First-principles data

* PMCA SnZnCu$_{2}$S$_{4}$: r2SCAN average volume per atom 20 Å³ per atom [measured: SnZnCu2S4 (I-4): volume 20.02 Å³/atom (293 K, diffraction)]
* rock-salt SrO in Fm$\bar{3}$m, No. 225, +0.5% uniaxial strain along [110]: rigid-ion Morse (force field) total energy per atom referenced to zero strain 0.116 meV per atom, applied uniaxial stress (σ > 0 for tension) 0.437 GPa
* Ga$_{4}$InAs$_{2}$Sb$_{3}$ in Imm2, No. 44, +2% biaxial strain in the (001) plane: PBEsol average volume per atom 28 Å³ per atom
* Ga$_{2}$Cs$_{2}$As$_{2}$O in C2/m, No. 12: SevenNet-l3i5 (machine-learned potential) average volume per atom 28 Å³ per atom
* Si$_{3}$Ge$_{2}$Sn in I$\bar{4}$m2, No. 119, -3.6% uniaxial strain along [001]: r2SCAN lowest optical phonon frequency at Γ (imaginary shown as negative) 66.42 cm⁻¹, directionally averaged lattice thermal conductivity κ$_{L}$ at 300 K 30.06 W/m·K, in-plane (⊥ c) lattice thermal conductivity at 300 K 35.74 W/m·K, direction-averaged lattice contribution to the thermal conductivity at 300 K with every element isotopically pure 33.40 W/m·K
* CsRbScInO4 in P2/m: r2SCAN (remark: doubtful) CBM effective mass 0.57 m0
* V6WO12 in R-3: MGGAC largest single-site spin moment (m$_{max}$) 1.853 μ_B
* niobium manganese telluride (NbMnTe$_{4}$) in P2/m, No. 10, on the lattice of IrMnTe4: r2SCAN+rVV10 (remark: without LO-TO splitting) ω$_{max}$(Γ) 231 cm⁻¹
* B2 RhY in Pm$\bar{3}$m, No. 221: PBEsol (remark: without LO-TO splitting) ω$_{max}$(Γ) 146 cm⁻¹
* GeSi$_{10}$C in P3m1, No. 156: PBEsol average volume per atom 19 Å³ per atom
* Co2AlGe2 in P-3m1, +2% biaxial strain in the (0001) plane, other dimensions held: PET-OMat-S (machine-learned potential) (remark: without LO-TO splitting) ω$_{max}$(Γ) 311 cm⁻¹
* magnesium cadmium zinc selenide (MgCd$_{2}$Zn$_{3}$Se$_{6}$) in Cm, No. 8: PBEsol CBM effective mass 0.09 m0
* Ti3AlN4 in Pm-3m: LDA average volume per atom 9 Å³ per atom
* V5Al in Cmmm: rMS-RPBEl average volume per atom 14 Å³ per atom
* potassium sodium silver telluride (K$_{3}$Na$_{2}$AgTe$_{3}$) in Amm2, No. 38: r2SCAN+D4 heat of formation -1.0 eV per atom
* CdPbSSe in R3m, No. 160: PBEsol hole eff. mass (directional harmonic avg.) 0.435 m0, G$_{VRH}$ 25.71 GPa, isotropic Young's modulus in the Voigt–Reuss–Hill (VRH) scheme 68.34 GPa, C$_{11}$ 99.05 GPa, C$_{12}$ 50.06 GPa
* Ag$_{2}$BaSiS$_{2}$Te$_{2}$ in C2, No. 5, +0.8% biaxial strain in the (001) plane: SevenNet-l3i5 (machine-learned potential) average volume per atom 28 Å³ per atom
* BeAu2I3Br in Cm: PBEsol mean bond length between the Au site and its 4 nearest neighbours 2.770 angstrom
* Cd2MgSTe2 in I-4m2: HSE06 calculated energy gap 2.0 eV
* HfScYMgO$_{6}$ in R3, No. 146: DD-r2SCANH calculated smallest direct gap 7.481 eV
* intermetallic LaZnAuAg in R3m, No. 160: HSE03 calculated energy gap 0.0 eV
* NaLi2Au3C6 in R32: PBEsol CBM effective mass 0.25 m0
* intermetallic BaZn$_{2}$AlSn in I4mm, No. 107: PBEsol in-plane ρ$_{0}$ × λ (⊥ c) 17.31 10⁻¹⁶ Ω m², ρλ along the c-axis 18.47 10⁻¹⁶ Ω m², isotropic Poisson ratio (VRH) 0.294, polycrystalline longitudinal elastic wave velocity v$_{l}$ 3.839 km s⁻¹, polycrystalline shear wave velocity 2.074 km s⁻¹, Debye temperature from elastic wave velocities 241.3 K
* barium radium selenide (BaRaSe$_{2}$) in Pmmn, No. 59, 2 + 2 superlattice: PBEsol total (electronic + ionic) dielectric constant 14